Calculated properties

We ran MACE-MPA-0 (machine-learned potential) on Pd3TeS3Se2 [Cm] and found that its formation energy is -0.2 eV/atom.

We ran HSE06 on Mg3ZnO4 [Cmmm] (-1% biaxial strain in the (001) plane) and found that its calculated band gap is 5.4 eV.

We ran LDA on PdTe2Se3 [Pm] (remark: doubtful: the cell and its end members may not have kept one structure) and found that its energy of mixing from PdTe5 and PdSe5 in the P2/m structure is -24.33 meV/atom.

We ran r2SCAN+SOC on Ca2RhAl3 [R-3m] and found that its volume is 20 Å³/atom.

We ran GFN1-xTB (tight binding) on InAl2PAs2 [I-4m2] and found that its shear modulus (Hill average) is 17.25 GPa, its Young's modulus (Hill average) is 47.54 GPa, its elastic constant C11 is 100.6 GPa, its elastic constant C12 is 40.74 GPa, its elastic constant C13 is 55.03 GPa and its elastic constant C33 is 80.47 GPa.

When In2TeS [Pmn21] (+1% uniaxial strain along [001]) is calculated with HSE06, the calculated band gap is 1.7 eV.

When Ba2LaBiO6 [R-3] is calculated with revTPSS, the calculated band gap is 2.3 eV. Experimentally, Ba2LaBiO6 (C2/m) has a band gap of 1.6 eV (optical absorption).

When Nb2CrCN2 [Pm] is calculated with PET-OMat-S (machine-learned potential), the highest zone-centre vibration of the computed cell is 690.8 cm⁻¹.

When CuNbF6 [Fm-3m] is calculated with PBE0, the calculated band gap is 3.1 eV.

We ran r²SCAN on dibarium silicate [I4/mmm] and found that its volume is 14 Å³/atom. In experiments on Ba2SiO4 (Pnma), the volume is 15.84 Å³/atom (diffraction).

When In3Se2S2 [C2/m] is calculated with PET-OMat-S (machine-learned potential), the shear modulus (Hill average) is 23.58 GPa, the Young's modulus (Hill average) is 58.58 GPa, the Poisson's ratio (Hill average) is 0.242, the longitudinal speed of sound in a polycrystal is 3.583 km/s, the transverse speed of sound in a polycrystal is 2.090 km/s and the elastic Debye temperature is 236.4 K.

We ran PBEsol+SOC on vacancy-ordered double perovskite rubidium hexachlorostannate(IV) and found that its volume is 29 Å³/atom. Experiment gives Rb2SnCl6 (Fm-3m) a volume of 28.94 Å³/atom (diffraction).